First-principles data

PBE predicts that In3SbAs2 (P3m1) has a min. optical phonon freq. at Γ (imag. as negative) of 33.24 1/cm.
As measured, Ag2GeS3 (Cmc21) has a smallest direct gap of 2.13 eV (powder, UV-vis diffuse reflectance). PBEsol predicts that Ag2GeS3 (Cc) has a calculated Eg^dir of 0.259 eV.
r2SCAN predicts that TiCu3O4 (P2/m) has a V/N of 11.5 Å³/atom.
revPBE gives MnRuCo2Pb2 (P-3m1) (+0.75% uniaxial strain along [1-100]) a magnetic moment per atom of 0.94 μ_B/atom.
SevenNet-0 (machine-learned potential) predicts that Hf2Si2PI (P4mm) (+1% uniaxial strain along [001]) (remark: doubtful: it relaxed to a cell whose proportions differ from the given one's by over 8%) has a strain energy Es of 0.141 meV per atom and a uniaxial normal stress (compression negative) of 0.212 GPa.
SevenNet-0 (machine-learned potential) gives TaRu3 (Pm-3m) (remark: without LO-TO splitting) a highest optical phonon frequency at Γ of 144 1/cm.
PBE predicts that Pb4PtO6 (R-3c) has a conduction-band effective mass of 0.40 mₑ.
PBEsol gives ordered Mg0.25Zn0.75Te (I-42m) (+1.6% uniaxial strain along [110], other dimensions held) an average distance from each atom to its closest neighbor of 2.660 Å, a shortest center-to-vertex distance in the Te coordination polyhedron of 2.638 Å and a distance from tellurium to the furthest atom in its first coordination sphere of 2.788 Å.
MACE-MPA-0 (machine-learned potential) predicts that Cr3CoAs4 (P2/m) has a V/N of 15.7 Å³/atom.
MACE-MPA-0 (machine-learned potential) predicts that Ti2Nb3N5 (R-3m) has a min. optical phonon freq. at Γ (imag. as negative) of 80.02 1/cm.
HSE06@PBE gives Hf3S4Se2 (Cm) (+1% biaxial strain in the (010) plane) a calculated Eg^dir of 1.743 eV.
r2SCAN gives C15 TaCo2 a magnetic moment per atom of 1.10 μ_B/atom.
PET-OMat-S (machine-learned potential) predicts that TaNbRu5Co (Pmm2) has a bulk modulus B0 of 254 GPa.
PBE predicts that FeCo2Ni (Cmmm) (-1% biaxial strain in the (001) plane) has a magnetic moment per atom of 1.62 μ_B/atom.
revPBE predicts that a two-dimensional (2D) nanosheet of TiSSe (-2.4% uniaxial strain in its plane, at right angles to a shortest lattice vector) has a work function of 5.38 eV.
PBEsol predicts that Hf3SnO8 (P-4m2) (at 6 GPa) has a hole eff. mass (directional harmonic avg.) of 1.467 mₑ.
PBEsol gives WTiO4 (Cmmm) (+3% biaxial strain in the (010) plane) a unit-cell edge length a of 6.830 Å, a b of 6.769 Å, a lattice parameter c of 2.926 Å, a ρ of 7.261 g/cm³, an average distance from each atom to its closest neighbor of 1.999 Å and a shortest center-to-vertex distance in the O coordination polyhedron of 1.989 Å.
WC predicts that Pb2HfNbO6 (P4/mmm) has a calculated band-gap energy of 0.00 eV.
r2SCAN predicts that ScRuFe2O6 (R3) has an electronic density of states near the Fermi level (within about 0.2 eV) of 0.329 states/eV per atom, a spin polarization near the Fermi level of -97.02 % and a highest spin moment of any atom of 3.865 μ_B.
PBE predicts that Y3Ni3Ga8 (Cm) has a unit-cell edge length a of 15.55 Å, a b of 4.152 Å, a lattice parameter c of 9.579 Å and an angle between the a and c axes of the conventional cell of 127.2 deg.
PBE gives InGa2Al2Sb5 (Cm) a shortest center-to-vertex distance in the Ga coordination polyhedron of 2.691 Å and a distance from gallium to the furthest atom in its first coordination sphere of 2.709 Å.
MACE-MPA-0 (machine-learned potential) predicts that Co2PtNiSi4 (Pm) has a min. optical phonon freq. at Γ (imag. as negative) of 100.4 1/cm.
EAM (force field) predicts that FeCo3Ni (Cm) has a min. optical phonon freq. at Γ (imag. as negative) of 139.8 1/cm.
PBE+D3(BJ) gives SbB5N6 (P-6m2) a ρ of 3.265 g/cm³, an average distance from each atom to its closest neighbor of 1.653 Å, a unit-cell edge length a of 2.861 Å, a lattice parameter c of 18.64 Å and an average of the 3 shortest interatomic distances from the Sb site of 1.652 Å.